Computed values

Compound, Space group, Case, Method, Remark, Result, experimental value
Ge (germanium), "P4_32_12, tetragonal", -, HSE06@PBE, -, calculated direct band gap 0.668 eV, -
Ca2RhO4, "Cmce, orthorhombic", -, PBEsol, -, net spin moment 0.10 μ_B/atom, -
LaBiFe2O6, "R3, rhombohedral", -, r2SCAN+rVV10, -, net spin moment 0.60 μ_B/atom, -
Ga5AlPAs5, "P3m1, trigonal", +1% uniaxial strain along [1-100], SevenNet-0 (machine-learned potential), -, strain-induced change in total energy 0.550 meV per atom; uniaxial stress (tension positive) 0.759 GPa, -
Mo2S3 (molybdenum(III) sulfide), "P2_1/m, monoclinic", +2.4% biaxial strain in the (100) plane, PET-OMat-S (machine-learned potential), -, mean atomic volume 17.2 Å3/atom, unstrained Mo2S3 (P21/m): volume = 16.48 Å³/atom (diffraction)
GaBPSb, "P3m1, trigonal", +1.6% biaxial strain in the (10-10) plane, HSE06@PBE, -, calculated VBM–CBM gap 1.00 eV, -
MgH2MoO5, "P-1, triclinic", +1% uniaxial strain along [001], MACE-MPA-0+D3(BJ) (machine-learned potential), -, strain-induced change in total energy 0.356 meV per atom; uniaxial stress (tension positive) 0.918 GPa, -
KNaGe7, "P3m1, trigonal", -, PET-OMat-S (machine-learned potential), -, formation energy from the elements 0.04 eV per atom, -
NbMo, "Cmmm, orthorhombic", +1.5% biaxial strain in the (100) plane, PBEsol, -, D(E) averaged from about 0.2 eV below to about 0.2 eV above EF 0.650 states/eV per atom; Fermi velocity averaged over the Fermi surface 7.427 10⁵ m/s; strain-induced change in total energy 9.074 meV per atom; mean in-plane stress σ∥ (positive = tensile) 6.155 GPa, -
spinel cobalt rhodium oxide, -, -, PBE+U, -, formation energy from the elements -1.21 eV per atom, -
Ca4Te3Se, "Pm-3m, cubic", -, RPBE, doubtful: it includes the strain energy of another functional's geometry, formation energy from the elements -1.66 eV per atom, -
TiTaSi4, F222, -2.4% uniaxial strain along [100], revPBE, -, D(E) averaged from about 0.2 eV below to about 0.2 eV above EF 0.282 states/eV per atom, -
TlInV4O9, C2/m, -, PBE+U, -, mean atomic volume 14.2 Å3/atom, -
CdV2As2O10, "Fdd2, orthorhombic", -, PBE+U, -, lattice parameter a 11.72 Å; lattice parameter b 17.09 Å; length of lattice vector c 7.459 Å, -
HfZrCN, P4/mmm, -, PET-MAD-S 1.6 (machine-learned potential), without LO-TO splitting, ω_max(Γ) 497 1/cm, -
alumotantite (aluminum orthotantalate), -, "+1% biaxial strain in the (010) plane, other dimensions held", PBEsol, -, calculated direct band gap 3.336 eV, -
GaAlNAs, "P3m1, trigonal", on the lattice of GaAlNP, PBE+SOC, -, D(E) averaged from about 0.2 eV below to about 0.2 eV above EF 0.086 states/eV per atom, -
Mg6PAs3, R-3m, -, PBE, -, formation energy from the elements -0.44 eV per atom, -
Cu2ZnTiS4, "I-42m, tetragonal", -, r²SCAN, -, polycrystalline shear modulus in the Voigt-Reuss-Hill approximation 23.77 GPa; VRH-averaged elastic modulus E 65.19 GPa; elastic stiffness c11 107.3 GPa; elastic stiffness c12 77.94 GPa; elastic stiffness c13 71.74 GPa, -
SrBiTe2F, -, nanosheet, PBEsol, -, average electron effective mass 0.13 m₀, -
TaWN2, "P-6m2, hexagonal", "-2.25% biaxial strain in the (10-10) plane, other dimensions held", PBEsol, -, D(E) averaged from about 0.2 eV below to about 0.2 eV above EF 0.385 states/eV per atom; Fermi velocity averaged over the Fermi surface 5.918 10⁵ m/s; strain-induced change in total energy 33.65 meV per atom; mean in-plane stress σ∥ (positive = tensile) -24.05 GPa, -
SbB5N6, R32, -, LDA, doubtful, D(E) averaged from about 0.4 eV below to about 0.4 eV above EF 0.355 states/eV per atom, -
Ta3V3Sb2, "Pmm2, orthorhombic", -, PET-OMat-S (machine-learned potential), -, polycrystalline shear modulus in the Voigt-Reuss-Hill approximation 69.76 GPa; VRH-averaged elastic modulus E 182.9 GPa, -
BiSbSe2Te, -, "sheet, +4% uniaxial strain along a shortest lattice vector", RPBE, -, ionisation energy 5.29 eV, -